Simulation summary

r²SCAN run on Re3As7 (space group Im-3m) finished: unit-cell parameter a = 8.794 Å [observed: a = 8.714 Å (diffraction)]
RPBE run on Σ53 (6-41)[11-2] symmetric tilt grain boundary in fcc Cu (remark: not checked against measurements; the work of separation may be too high; may not be converged; may depend on the cell's size) finished: interfacial work of separation = 2.19 J/m²